Calculations on HoPt2 in Fd-3m with hybrid DFT (HSE06) yield a formation energy per atom of -1.22 eV/atom.
Experimentally, GaTe (C2/m) has a formation enthalpy of -78.8 kJ/mol (298 K, calorimetry). With optB86b-vdW, we obtain for monoclinic gallium telluride a formation energy per atom of -0.33 eV/atom.
Measurements on ScNi (Pm-3m) find a formation enthalpy of -89.3 kJ/mol (give or take 0.024, by direct synthesis calorimetry). With DFT (r2SCAN), we obtain for ScNi in Pm-3m, No. 221 a formation energy per atom of -0.48 eV/atom.
Measurements on BaSO4 (Pnma) find a formation enthalpy of -1473.2 kJ/mol (298 K). Calculations on barium sulfate in Pnma, No. 62 with DFT-PBEsol yield a formation energy per atom of -2.35 eV/atom.
With SCAN, we obtain for orthorhombic palladium diselenide in Pbca, No. 61 a formation energy per atom of -0.32 eV/atom.
With r2SCAN+rVV10, we obtain for niobium triselenide in P2_1/m, No. 11 a formation energy per atom of -0.80 eV/atom.
Experimentally, ErPt2 (Fd-3m) has a formation enthalpy of -323.3 kJ/mol (powder, direct synthesis calorimetry). With revPBE+D3, we obtain for ErPt2 Laves phase a formation energy per atom of -1.05 eV/atom.
When LiTaO3 (R3c) is measured, the formation enthalpy is -1419.2 kJ/mol (hexagonal, 298 K). Calculations on ferroelectric lithium tantalate with revPBE yield a formation energy per atom of -2.56 eV/atom.
With optB88-vdW, we obtain for Ta4AlC3 in P6_3/mmc, No. 194 a formation energy per atom of -0.55 eV/atom.
With hybrid DFT (HSE06), we obtain for full-Heusler Pd2HfIn a formation energy per atom of -0.84 eV/atom.
As measured, ScPd (Pm-3m) has a formation enthalpy of -179 kJ/mol. With DFT-PBE, we obtain for B2 ScPd a formation energy per atom of -0.90 eV/atom.
As measured, Cr7C3 (Pnma) has a formation enthalpy of -149.2 kJ/mol (298 K, adiabatic oxygen combustion calorimetry). With PET-OMATPES (a learned potential that was trained on r2SCAN), at its own relaxed structure and not DFT's, we obtain for heptachromium tricarbide in Pnma, No. 62 a formation energy per atom of -0.10 eV/atom.
As measured, Fe2O3 (R-3c) has a formation enthalpy of -824.2 kJ/mol (haematite, 298.15 K). With HSEsol, we obtain for alpha-iron(III) oxide a formation energy per atom of -1.80 eV/atom.
Experimentally, SiB6 (phase not stated) has a formation enthalpy of -117 kJ/mol. Calculations on silicon hexaboride in Pm-3m, No. 221 with LAK yield a formation energy per atom of 0.58 eV/atom.
Calculations on La5Ge3 in P6_3/mcm, No. 193 with DFT (r2SCAN) yield a formation energy per atom of -0.81 eV/atom.
Calculations on Bi3O4Cl in C2/c, No. 15 with vdW-DF-cx yield a formation energy per atom of -1.35 eV/atom.
With r2SCAN+D4, we obtain for L21 Pd2HfGa a formation energy per atom of -0.74 eV/atom.
With HSE06, corrected for spin-orbit coupling, we obtain for ScSI in Pmmn, No. 59 a formation energy per atom of -1.85 eV/atom.
Experimentally, CrS (C2/c) has a formation enthalpy of -155.6 kJ/mol (monoclinic, 298 K). Calculations on chromium(II) sulfide in C2/c, No. 15 with revPBE+D3 (remark: D3 may have made this false) yield a formation energy per atom of -0.82 eV/atom.
With BLYP, we obtain for YVO4 in I41/amd a formation energy per atom of -3.21 eV/atom.
As measured, MgCr2O4 (Fd-3m) has a formation enthalpy of -1784 kJ/mol (298.15 K, assessed experimental thermochemistry). Calculations on magnesiochromite (magnesium chromite) with PBE+D3 yield a formation energy per atom of -2.25 eV/atom.
As measured, HfAl3 (I4/mmm) has a formation enthalpy of -148 kJ/mol (give or take 0.021, at 300 K, by direct drop calorimetry). Calculations on D023 HfAl3 in I4/mmm with hybrid DFT (HSE06) yield a formation energy per atom of -0.45 eV/atom.
In experiments on VCl2 (P-3m1), the formation enthalpy is -110 kcal/mol (CdI2 type, 298 K). With r2SCAN+rVV10, we obtain for CdI2-type VCl2 in P-3m1 a formation energy per atom of -1.77 eV/atom.
With rev-vdW-DF2, we obtain for NdScO3 in Pnma a formation energy per atom of -3.69 eV/atom.
As measured, GeI2 (P-3m1) has a formation enthalpy of -88.002 kJ/mol (298 K). With vdW-DF-cx, we obtain for CdI2-type germanium diiodide a formation energy per atom of -0.34 eV/atom.
Calculations on barium pentatitanate in P2_1/c, No. 14 with BLYP yield a formation energy per atom of -3.21 eV/atom.
As measured, YGa (Cmcm) has a formation enthalpy of -140 kJ/mol (powder, high-temperature direct synthesis calorimetry). With PET-OMat (a learned potential that was trained on PBE), at its own relaxed structure and not DFT's, we obtain for YGa in Cmcm, No. 63 a formation energy per atom of -0.67 eV/atom.
With RPBE, we obtain for 3R-silver gallium oxide a formation energy per atom of -1.09 eV/atom.
As measured, ICl (P21/c) has a formation enthalpy of -8.44 kcal/mol (α, 298 K). Calculations on ICl in P21/c with PBE+D3 yield a formation energy per atom of -0.24 eV/atom.
With MS2, we obtain for half-Heusler HoNiSb a formation energy per atom of -0.91 eV/atom.
Calculations on Tl2Ba2CaCu2O8 in I4/mmm with revTPSS yield a formation energy per atom of -1.54 eV/atom.
With DFT-PBEsol, we obtain for zirconium triselenide in P2_1/m, No. 11 a formation energy per atom of -1.09 eV/atom.